| crystal | space group | system | experimental value | functional | remark | result |
|---|---|---|---|---|---|---|
| AlSbP2Cl2 | P2/m | - | - | PET-MAD-S 1.6 (machine-learned potential) | - | formation energy from the elements -0.37 eV per atom |
| Cs2PtCl3F3 | Fmm2 | - | - | PBEsol | - | computed VBM–CBM gap 2.01 eV |
| Fe2CoPt2Ir3 | Pmm2 | - | - | PW91 | - | magnetization M 0.94 μ_B/atom |
| GeSi3O8 | Cmmm | - | - | PBE | - | a-axis length 6.046 angstrom; unit-cell edge length b 6.098 angstrom; lattice parameter c 5.500 angstrom; theoretical density 4.666 g/cc; mean NN distance 1.791 angstrom |
| Ga3P2Sb | P3m1 | - | Ga3P2Sb (alloy, F-43m): highest zone-centre phonon 335 cm⁻¹ (film, Raman scattering) | PBEsol | without LO-TO splitting | top zone-centre optical mode 357 1/cm |
| CrLaGe3 | P63/mmc | alternating spin-up and spin-down (10-10) planes | CrLaGe3 (P63/mmc): ordered moment 1.22 μB (for Cr, by neutron diffraction) | LDA | - | DOS within ~0.4 eV of E_F 0.476 states/eV per atom; highest spin magnetic moment among all atomic sites 1.330 Bohr magnetons |
| alpha-Fe | - | relaxed from bcc | ordered moment 2.22 μB (bcc, for Fe, polarised neutron diffraction) | TPSS | - | DOS within ~0.2 eV of E_F 0.993 states/eV per atom; Fermi velocity averaged over the Fermi surface 3.722 10⁵ m/s; spin polarization near the Fermi level 20.67 %; highest spin magnetic moment among all atomic sites 2.392 Bohr magnetons |
| AgCo | Cmmm | - | - | EAM (force field) | - | average volume per atom 14.3 Å^3/atom |
| HfTi2CN2 | Imm2 | -1% [100] uniaxial strain | - | PET-OMAD-S (machine-learned potential) | - | average volume per atom 10.2 Å^3/atom |
| GeSb2P2I2 | R3m | - | - | PBE | - | average volume per atom 27.6 Å^3/atom |
| GaAlCu2S4 | I-4 | - | - | PBEsol | - | theoretical density 3.974 g/cc; mean NN distance 2.280 angstrom; a-axis length 5.291 angstrom; lattice parameter c 10.51 angstrom; average Al-site bond length (4 nearest neighbors) 2.273 angstrom |
| AuIn2Sb3 | P-3m1 | - | - | PBEsol | - | theoretical density 8.438 g/cc; mean NN distance 2.886 angstrom; a-axis length 4.213 angstrom; lattice parameter c 10.14 angstrom; average Au-site bond length (6 nearest neighbors) 2.794 angstrom |
| Al2GaIn2P5 | Cm | (010) in-plane biaxial strain of -3% | - | WC | - | average volume per atom 21.7 Å^3/atom |
| GaAlP2O8 | C2 | - | - | PBEsol | - | a-axis length 7.106 angstrom; unit-cell edge length b 7.089 angstrom; lattice parameter c 6.995 angstrom; theoretical density 2.702 g/cc; mean NN distance 1.578 angstrom; β (conventional cell) 90.58 degrees |
| W4VGe3Si7 | Cm | - | - | PBEsol | - | theoretical density 9.722 g/cc; mean NN distance 2.576 angstrom; a-axis length 19.86 angstrom; unit-cell edge length b 4.553 angstrom; lattice parameter c 4.564 angstrom; β (conventional cell) 96.45 degrees |
| CrMnS2Br2 | - | atomically thin sheet | - | PBEsol | - | magnetization M 1.15 μ_B/atom |
| In2ScAlN4 | R3m | - | - | PBEsol | - | computed VBM–CBM gap 1.53 eV |
| TiSnVSe6 | P3m1 | - | - | rev-vdW-DF2 | - | computed VBM–CBM gap 0.00 eV |
| monoclinic WNiO4 | - | -1.2% [100] uniaxial strain | - | BLYP | - | magnetization M 0.33 μ_B/atom |
| Ga4Ta3Zr3 | Amm2 | (001) in-plane biaxial strain of +1.6% | - | PBE | - | longest Ga bond length in the first coordination shell 2.905 angstrom; (001) out-of-plane strain -1.073 % |
| MgCu5O6 | Cm | - | - | MACE-MPA-0 (machine-learned potential) | - | bulk modulus 127 GPa |
| Hf3Si3P8 | Imm2 | - | - | LDA | - | DOS within ~0.4 eV of E_F 0.359 states/eV per atom |
| AgNaSe | P4/nmm | (001) in-plane biaxial strain of -0.75% | - | MACE-MPA-0 (machine-learned potential) | without LO-TO splitting | top zone-centre optical mode 161 1/cm |
| AlGaIn2As4 | Pmm2 | (100) in-plane biaxial strain of +1% | - | PBE | - | computed VBM–CBM gap 0.00 eV |
| Cu2SSe | P3m1 | - | - | WC | - | DOS within ~0.4 eV of E_F 0.317 states/eV per atom |
| Tl2Se | P63/mmc | at 0.5 GPa | - | HSE06@PBE | doubtful: the step to a band edge, which was taken from another method's bands, may not hold here | computed smallest direct gap 0.557 eV |
| W | Im-3m | - | bulk modulus 308 GPa (bcc, earlier compression experiment) | PBEsol | - | bulk modulus 325 GPa |
| NbSi | Cmmm | - | - | PBE | - | average volume per atom 15.9 Å^3/atom |
| ZnCdMg2O4 | P3m1 | ordering with P3m1 symmetry, 20% of pairs unlike | - | PBEsol | - | configurational energy relative to the ordered P3m1 structure containing 40% unlike pairs 7.384 meV atom⁻¹ |
| GaInPSb | Pmm2 | - | - | SevenNet-l3i5 (machine-learned potential) | - | average volume per atom 28.0 Å^3/atom |
| ScGe2SbTe5 | P3m1 | under biaxial strain of +2% in the (0001) plane, other dimensions fixed | - | rev-vdW-DF2 | - | computed VBM–CBM gap 0.40 eV |
| TaCuRbN2 | P-4m2 | - | - | PBE | - | average volume per atom 18.8 Å^3/atom |